{"compound": "aluminum-doped 4H-SiC with a doping concentration of 10^18.8 cm⁻³, grown at 1950 °C, an anion share of 1 and a hydrogen pressure of 10^−1 bar", "method": "VASP (PBEsol)", "remark": "hydrogen from H2 or its compound with the anion, whichever gives it the lower chemical potential", "log10 of the holes per cm³": 18.08, "log10 of the compensating charge per cm³": 14.22, "supersaturation [eV]": -1.21}
{"compound": "TlZr2BI2", "space_group": "P-3m1", "method": "DFT (r2SCAN)", "density [g/cm³]": 6.94, "energy above competing phases [meV/atom]": 97, "cohesive energy [eV/atom]": 4.46, "states at Fermi level [per eV per atom]": 0.44}
{"compound": "SnSe doped to 10^18.15 cm⁻³ with sodium, grown at 325 °C in 10^−2.5 bar of hydrogen with the anion chemical potential a fraction 1 of the way from the anion-poor to the anion-rich limit, and subsequently annealed at 275 °C", "method": "HSE (33% exact exchange) defect energies in mass action", "log10 of the holes per cm³": 18.30, "supersaturation [eV]": -0.157}
{"compound": "Rh7Si6Te8", "space_group": "P21/c", "method": "DFT (r2SCAN)", "volume [Å³ per atom]": 20}
{"compound": "SmOs2Si2", "space_group": "I4/mmm", "method": "DFT (r2SCAN)", "density [g/cm³]": 11.42, "energy above competing phases [meV/atom]": -111, "states at Fermi level [per eV per atom]": 0.50}
{"compound": "K2SiTeO6", "space_group": "R3", "method": "DFT (r2SCAN)", "density [g/cm³]": 4.05, "energy above competing phases [meV/atom]": 66, "cohesive energy [eV/atom]": 4.50}
{"compound": "LaIr5", "space_group": "P6/mmm", "method": "r2SCAN+rVV10", "volume [Å³ per atom]": 18, "lab value": "volume = 17.63 Å³/atom (diffraction)"}
{"compound": "Ba3Ir2Ga", "space_group": "P63/mmc", "system": "(10-10)-oriented surface", "method": "DFT (r2SCAN)", "work function [eV]": 1.9}
{"compound": "37 nm of Si with 7.5×10²⁰ cm⁻³ P on 1×10¹⁸ cm⁻³ B, after 0.0018 s at 1250 °C with 0.6 times the interstitials", "method": "VASP (r2SCAN) with the Fermi model", "drive-in [nm]": 8.52, "sheet resistance [Ω/sq]": 126, "slope at the junction [nm/decade]": 0.808, "active dopant at the surface [10¹⁹ cm⁻³]": 32.4}
{"compound": "CaLa3AlSi5", "space_group": "Amm2", "method": "DFT (r2SCAN)", "formation energy [eV per atom]": -0.7}
{"compound": "KBa4Au5", "space_group": "Cmcm", "method": "DFT (PBE)", "density [g/cm³]": 7.64, "cohesive energy [eV/atom]": 3.03, "states at Fermi level [per eV per atom]": 0.68}
{"compound": "trigonal yttrium oxysulphide", "method": "evGW0", "theoretical band gap [eV]": 5.1, "lab value": "band gap = 4.7 eV"}
{"compound": "Sc2CBr2", "space_group": "R-3m", "method": "hybrid DFT (HSE06)", "theoretical least direct gap [eV]": 1.49}
{"compound": "Ac3Mg3Ni2Ag", "space_group": "P-62m", "system": "(11-20)-oriented surface, spin-restricted", "method": "DFT (r2SCAN)", "surface energy [J/m²]": 0.8}
{"compound": "AcCuC", "space_group": "C2/m", "system": "(201)-oriented surface", "method": "DFT (r2SCAN)", "work function [eV]": 2.5}
{"compound": "Ba5Te2O11", "space_group": "Immm", "method": "hybrid DFT (HSE06)", "theoretical least direct gap [eV]": 3.82}
{"compound": "Cs5Ca2Sn2Cl13", "space_group": "I4mm", "system": "(001)-oriented surface", "method": "r2SCAN+rVV10", "surface energy [J/m²]": 0.1}
{"compound": "ThNi2Al3", "space_group": "P6/mmm", "method": "DFT (r2SCAN)", "net magnetic moment [μB per atom]": 0.0}
{"compound": "Ba3Sc2O5Se", "space_group": "P4/mmm", "method": "DFT (r2SCAN)", "formation energy [eV per atom]": -3.3}
{"compound": "RbTa(AsO4)2", "space_group": "P-3", "method": "DFT (r2SCAN)", "volume [Å³ per atom]": 17}
{"compound": "BaIrGa", "space_group": "P4/nmm", "method": "DFT (r2SCAN)", "density [g/cm³]": 8.90, "energy above competing phases [meV/atom]": 98, "cohesive energy [eV/atom]": 4.47, "states at Fermi level [per eV per atom]": 0.46}
{"compound": "LaNi4Ag", "space_group": "F-43m", "method": "DFT (r2SCAN)", "formation energy [eV per atom]": -0.1}
{"compound": "Th2AuGe3", "space_group": "Imm2", "method": "r2SCAN+rVV10", "net magnetic moment [μB per atom]": 0.0}
{"compound": "scandium diiodide (ScI2)", "space_group": "P-3m1", "method": "r2SCAN+rVV10", "formation energy [eV per atom]": -1.3}
{"compound": "ScZr3", "space_group": "I4/mmm", "method": "DFT (PBE)", "formation energy [eV per atom]": 0.0}
{"compound": "Si: silicon with 1 As and 3 Si added, in charge state +2, structure 74e868", "method": "Our DFT code (PBEsol)", "energy from the start [eV]": -0.96}
{"compound": "La2Pd2Cd", "space_group": "P4/mbm", "method": "DFT (r2SCAN)", "formation energy [eV per atom]": -0.8}
{"compound": "LN-type zinc metastannate", "system": "(11-20)-oriented surface", "method": "DFT (r2SCAN)", "semilocal ionisation energy [eV]": 7.77, "semilocal electron affinity [eV]": 5.77}
{"compound": "K3ThSbO6", "space_group": "R-3c", "method": "DFT (r2SCAN)", "volume [Å³ per atom]": 18}
{"compound": "Li7Pd4H6", "space_group": "I4/mmm", "system": "no spin", "method": "DFT (r2SCAN)", "formation energy [eV per atom]": -0.4}
{"compound": "rock salt chromium nitride", "space_group": "Fm-3m", "method": "hybrid DFT (HSE06)", "theoretical band gap [eV]": 1.4}
{"compound": "SnRu6Mo12Se24", "space_group": "P-1", "method": "r2SCAN+rVV10", "volume [Å³ per atom]": 21}